Simulation summary

compound & symmetry & experiment & method & remark & heat of formation [eV per atom] \\
\hline
BiSBr & P3m1 & BiSBr (Pnma): formation enthalpy = -168 kJ/mol (give or take 0.02, at 298 K, from decomposition pressures) & PET-OMat-S+D3(BJ) (machine-learned potential) & - & -0.71 \\
LaPtC$_{2}$ & Amm2 & - & r²SCAN & - & -0.42 \\
K$_{4}$Pd$_{2}$S$_{5}$O & Cm & - & GGA-PBEsol & - & -0.67 \\
In6AsP2Sb3 & C2/m & - & PET-MAD-S 1.6 (machine-learned potential) & - & -0.07 \\
Na$_{2}$CdTiO$_{4}$ & I$\bar{4}$ & - & MS-PBEl & - & -2.04 \\
ZrCu$_{2}$Ga$_{2}$ & I4/mmm & - & r²SCAN & - & -0.36 \\
CaAuAg & Imm2 & - & PET-OMAD-S (machine-learned potential) & - & -0.49 \\
AgSn & Amm2 & - & HSE06 & - & 0.12 \\
NiAg$_{7}$ & Fm$\bar{3}$m & - & HSE06 & doubtful: it includes the strain energy of another functional's geometry & 0.13 \\
Al$_{2}$Pd$_{3}$Zn & P4/mmm & - & AM05 & - & -0.80 \\
Nb$_{2}$InC & R$\bar{3}$m & - & GGA-PBEsol & - & -0.47 \\
RbMgAsBr5Cl & P1 & - & r²SCAN & - & -1.38 \\